{"compound": "HfBa2O4", "space_group": "I4/mmm, No. 139", "system": "(001)-oriented surface, 20.4 Å film", "method": "MS2", "ionization potential [eV]": 3.71}
{"compound": "Al4Sr", "space_group": "I4/mmm, No. 139", "method": "DFT (PBE)", "remark": "doubtful: it includes the strain energy of another functional's geometry", "formation energy [eV/atom]": -0.23}
{"compound": "Ta3N5", "space_group": "Cmcm", "method": "MACE-MPA-0 (machine-learned potential)", "volume [Å³/atom]": 12.9, "experimental value": "volume 12.73 Å³/atom (diffraction)"}
{"compound": "PtCoFe2", "space_group": "Cmcm, No. 63", "system": "(001)-oriented surface, 4.1 Å film", "method": "DFT (PBEsol)", "surface energy [J/m2]": 2.11}
{"compound": "AlIn2As3", "space_group": "P3m1, No. 156", "system": "(11-20)-oriented surface, 4.2 Å film", "method": "HSE06@PBE", "electron affinity [eV]": 3.35}
{"compound": "alpha-Ge", "system": "(001)-oriented surface, 8.5 Å film, hydrogen-capped", "method": "DFT (PBEsol)", "theoretical band gap [eV]": 1.20}
{"compound": "SnHfSe4", "space_group": "C2/m, No. 12", "method": "PBE+D3(BJ)", "lattice constant a [Å]": 24.82, "lattice constant b [Å]": 3.752, "lattice constant c [Å]": 6.683, "density [g/cm³]": 6.752, "mean distance to the nearest neighbour [Å]": 2.688, "β of the conventional cell [°]": 104.3}
{"compound": "InY3P4", "space_group": "Pm-3m, No. 221", "system": "neutral Va(P) (next to 2 In and 4 Y), 32-atom cell, from the pure elements", "method": "optB88-vdW", "remark": "doubtful: it includes the strain energy of another functional's geometry", "formation energy [eV]": 1.86}
{"compound": "Ge3Si5", "space_group": "R3m, No. 160", "system": "neutral Va(Ge) (site 1 of 3), 32-atom cell", "method": "DFT (PBE)", "mean outward shift of the defect site's first shell of neighbours [Å]": -0.159, "largest shift of a host atom [Å]": 0.376}
{"compound": "L12 Pt3Sc", "system": "Y(Sc), 1 in 8", "method": "PET-OMat-S (machine-learned potential)", "substitution energy [eV]": 0.30}
{"compound": "GaInAs2", "space_group": "P1, No. 1", "system": "neutral In(Ga) (site 1 of 3), 24-atom cell", "method": "DFT (r2SCAN)", "mean outward shift of the defect site's first shell of neighbours [Å]": 0.114, "largest shift of a host atom [Å]": 0.130}
{"compound": "Nb3TaC2N2", "space_group": "Pm, No. 6", "method": "SevenNet-0 (machine-learned potential)", "bulk modulus [GPa]": 287}
{"compound": "calcite-type FeBO3", "space_group": "R-3c, No. 167", "system": "neutral Va(B), 40-atom cell", "method": "DFT (PBEsol)", "net spin moment of the cell [μB]": 2.998, "largest spin moment on one atom [μB]": 3.776}
{"compound": "Pd6HfTh", "space_group": "P63/mmc, No. 194", "method": "optB88-vdW", "remark": "doubtful: it includes the strain energy of another functional's geometry", "formation energy [eV/atom]": -0.88}
{"compound": "B2 OsTi", "space_group": "Pm-3m, No. 221", "system": "(110)-oriented surface, 8.7 Å film", "method": "DFT (PBEsol)", "surface energy [J/m2]": 3.19}
{"compound": "rhombohedral BiFeO3", "space_group": "R3c", "system": "Sn substituting for Bi, 1 in 6", "method": "SCAN", "remark": "doubtful", "net spin moment of the cell [μB]": 0.189, "largest spin moment on one atom [μB]": 3.971}
{"compound": "RuLaSr2O6", "space_group": "R-3, No. 148", "system": "neutral Va(Sr), 30-atom cell, from the pure elements", "method": "DFT (PBEsol)", "remark": "not the ground state", "formation energy [eV]": 6.50}
{"compound": "polar orthorhombic ZrO2", "system": "neutral Va(O) (3-fold site), 24-atom cell", "method": "HSE06@PBE", "theoretical widest gap near the Fermi level [eV]": 3.666, "theoretical gap between filled and empty levels [eV]": 1.748, "experimental value": "undoped ZrO2 (phase not stated): band gap 5.8 eV (indirect)"}
{"compound": "SnCu4Mg", "space_group": "F-43m, No. 216", "method": "DFT (LDA)", "density of states within about 0.4 eV of the Fermi level [states/eV per atom]": 0.185}
{"compound": "Al2In2AsSb3", "space_group": "Pmm2, No. 25", "system": "neutral As(Al) (next to 2 As and 2 Sb), 32-atom cell, from the pure elements", "method": "DFT (PBE)", "formation energy [eV]": 1.29}
{"compound": "Ni2In3", "space_group": "P-3m1", "system": "(0001) surface, 5.3 Å film", "method": "DFT (LDA)", "density of states within about 0.2 eV of the Fermi level [states/eV per atom]": 0.631}
{"compound": "PdPt3Si4", "space_group": "Pm, No. 6", "system": "neutral Va(Pd), 32-atom cell", "method": "DFT (PBEsol)", "density of states within about 0.4 eV of the Fermi level [states/eV per atom]": 0.251}
{"compound": "ZnIr2Si2", "space_group": "P-3m1, No. 164", "system": "neutral Va(Ir), 30-atom cell", "method": "DFT (PBE)", "density of states within about 0.4 eV of the Fermi level [states/eV per atom]": 0.349}
{"compound": "CoB", "space_group": "Pnma, No. 62", "method": "DFT (PBEsol)", "formation energy [eV/atom]": -0.47}